{"formula": "MgNi2In", "sg": "P4/mmm, tetragonal", "xc": "DFT (PBEsol)", "lowest ω_opt(Γ) (< 0 if imaginary) [cm⁻¹]": 92.01, "basal-plane ρe-ph at 300 K [μΩ cm]": 8.019, "c-axis resistivity due to electron-phonon scattering at 300 K [μΩ cm]": 6.712, "electron-phonon coupling constant λ": 0.240, "electron mean free path at 300 K [nm]": 13.42}
{"formula": "LiNbO2", "sg": "P63/mmc, hexagonal", "case": "+2% isotropic strain within the (10-10) plane", "xc": "HISS", "lowest ω_opt(Γ) (< 0 if imaginary) [cm⁻¹]": 58.93}
{"formula": "Ba3CoO6", "sg": "C2/m, monoclinic", "case": "at the lattice parameters of Ba3IrO6", "xc": "r2SCAN meta-GGA", "remark": "doubtful: two programs disagree under PBEsol", "largest atomic spin magnetic moment [μB]": 1.825}
{"formula": "hcp Au", "sg": "P63/mmc", "xc": "DFT (PBEsol)", "volume per atom [Å^3/atom]": 17.0, "experiment": "volume = 17.77 Å³/atom (diffraction)"}
{"formula": "HfMoGe4", "sg": "C2/m", "xc": "HSE06 hybrid DFT", "remark": "without LO-TO splitting", "maximum zone-center phonon frequency (no LO-TO splitting) [cm⁻¹]": 234}
{"formula": "PdIn6", "sg": "P4/mmm, tetragonal", "xc": "HSE06 hybrid DFT", "remark": "doubtful: it includes the strain energy of another functional's geometry", "E_form [eV/atom]": -0.19}
{"formula": "CuAgCoBr4", "sg": "I-4, tetragonal", "xc": "DFT (PBEsol)", "lowest ω_opt(Γ) (< 0 if imaginary) [cm⁻¹]": 35.69}
{"formula": "ordered HgSe0.5S0.5", "sg": "C2/m, monoclinic", "xc": "DFT (PBEsol)", "volume per atom [Å^3/atom]": 22.9}